Task: estimate the GW (G0W0@PBE) result for ZrO2 (#29).
Answer: calculated min. direct gap 5.498 eV
Experiment gives ZrO2 (monoclinic, P21/c) a smallest direct gap of 5.3 eV (electron energy loss spectroscopy).

Task: estimate the PBE+D3(BJ) result for ilmenite-type ZnGeO3 (R-3) (-1% uniaxial strain along [1-100]).
Answer: calculated min. direct gap 2.188 eV

Task: estimate the GW (G0W0@PBE) result for AlBAs2 (R3m).
Answer: calculated min. direct gap 1.312 eV

Task: estimate the PBE+D2 result for AlB3N4 (#44) (at a pressure of 1.5 GPa).
Answer: calculated min. direct gap 2.697 eV

Task: estimate the DFT (LDA) result for ordered In0.2Ga0.8As (#119) (remark: doubtful: the gap is so narrow that the bands may be crossed or inverted).
Answer: calculated min. direct gap 0.119 eV
Experimentally, In0.2Ga0.8As (alloy, F-43m) has a band gap of 1.13 eV (film, 300 K, direct; epitaxial single crystal on (100) GaAs, n = 1e17-1e18 cm-3, electroreflectance).

Task: estimate the DFT-PBEsol result for TiO2 (P6422) (-2% biaxial strain in the (0001) plane).
Answer: calculated min. direct gap 3.541 eV
In the lab, unstrained TiO2 (anatase, I41/amd) shows a smallest direct gap of 3.5 eV.

Task: estimate the DFT-r2SCAN result for ZrRuN2 (R-3m) (+1.2% shear strain between [0001] and [1-100]).
Answer: calculated min. direct gap 0.932 eV

Task: estimate the DFT-PBEsol result for InGaScAlO6 (#8) ((001) plane strained biaxially by +1.2%).
Answer: calculated min. direct gap 2.695 eV

Q: What does DFT-PBEsol give for ordered CuCl0.5Br0.5 (#156)?
A: The calculated min. direct gap is 0.476 eV.

Task: estimate the DFT-PBEsol result for BaAl2TiO6 (#155).
Answer: calculated min. direct gap 1.655 eV

Task: estimate the DFT (LDA) result for Sb2WO6 (#41) ((010) plane strained biaxially by +3%).
Answer: calculated min. direct gap 1.585 eV
Experimentally, Sb2WO6 (P-1) has a band gap of 2.38 eV (nanostructure, UV-vis absorption edge of a suspension).

Q: What does HSE06@PBE give for Cd6Te5Se (#157)?
A: The calculated min. direct gap is 1.213 eV.

Q: What does LAK give for hexagonal Lu2O3 (+1.6% uniaxial deformation along [0001])?
A: The calculated min. direct gap is 4.853 eV.
When unstrained Lu2O3 (cubic, Ia-3) is measured, the band gap is 5.8 eV.

Task: estimate the DFT-r2SCAN result for SnGe2SiO8 (#12) ((001) plane strained biaxially by +1%).
Answer: calculated min. direct gap 2.509 eV

Q: What does DFT-PBEsol give for a two-dimensional structure of ordered In0.5Ga0.5S (biaxially strained in plane by -1%)?
A: The calculated min. direct gap is 2.260 eV.

Task: estimate the DFT-PBE result for Pb5SnSe6 (#10) (remark: doubtful: the gap is so narrow that the bands may be crossed or inverted).
Answer: calculated min. direct gap 0.139 eV

Q: What does DFT-PBEsol give for Si2GeO6 (#21) ((010) plane strained biaxially by +2%, remaining dimensions unchanged)?
A: The calculated min. direct gap is 4.452 eV.

Task: estimate the DFT-HSE06 result for HfO2 (Pa-3).
Answer: calculated min. direct gap 6.128 eV
Experiment gives HfO2 (phase not stated) a smallest direct gap of 5.9 eV.

Q: What does LAK give for W3MoS4Se4 (Cm) (+0.8% biaxial strain in the (100) plane)?
A: The calculated min. direct gap is 1.575 eV.

Task: estimate the DFT-HSE06 result for CuP2 (P21/c) (+2.25% shear strain between [010] and [001]).
Answer: calculated min. direct gap 1.575 eV

Task: estimate the DFT-HSE06 result for BiSH (P4/nmm).
Answer: calculated min. direct gap 2.062 eV

Task: estimate the HSE06@PBE result for ordered In0.5Ga0.5P (#31).
Answer: calculated min. direct gap 1.837 eV
When In0.5Ga0.5P (alloy, F-43m) is measured, the band gap is 1.9 eV (295 K).

Task: estimate the WC result for ordered Sc0.5In0.5N (#166).
Answer: calculated min. direct gap 2.527 eV

Q: What does TPSS give for Na2TaNbO6 (#146) (+1.5% uniaxial deformation along [0001])?
A: The calculated min. direct gap is 2.938 eV.

Q: What does rev-vdW-DF2 give for 2H-WS2 (#194)?
A: The calculated min. direct gap is 1.802 eV.
When it is measured, the smallest direct gap is 1.97 eV (roughly, as the A exciton's energy, at an unstated temperature, by spectroscopic ellipsometry, on exfoliated multilayer flakes).

Q: What does GW (G0W0@PBE) give for ScGaP2 (#156) (at a pressure of 6 GPa)?
A: The calculated min. direct gap is 2.056 eV.

Q: What does PBE0@PBE give for cubic CdF2?
A: The calculated min. direct gap is 6.470 eV.
Measurements on it find a smallest direct gap of 8.4 eV.

Q: What does SCAN give for SrZrO2Se (#123)?
A: The calculated min. direct gap is 2.739 eV.

Q: What does WC give for ordered Cd0.5Zn0.5Te (#160) ([1-100]–[11-20] shear strain: +3.38%)?
A: The calculated min. direct gap is 0.585 eV.

Q: What does AM05 give for MgY2O4 (#139)?
A: The calculated min. direct gap is 3.148 eV.

Q: What does GW (G0W0@PBE) give for wurtzite AlN (P63mc) (at 5 GPa)?
A: The calculated min. direct gap is 6.013 eV.
As measured, AlN (hexagonal, P63mc) at ambient pressure has a band gap of 6.28 eV (0 K).

Task: estimate the DFT-PBEsol result for Sr2TiSnO6 (#123) (lattice fixed to that of Ba2TiSnO6).
Answer: calculated min. direct gap 2.250 eV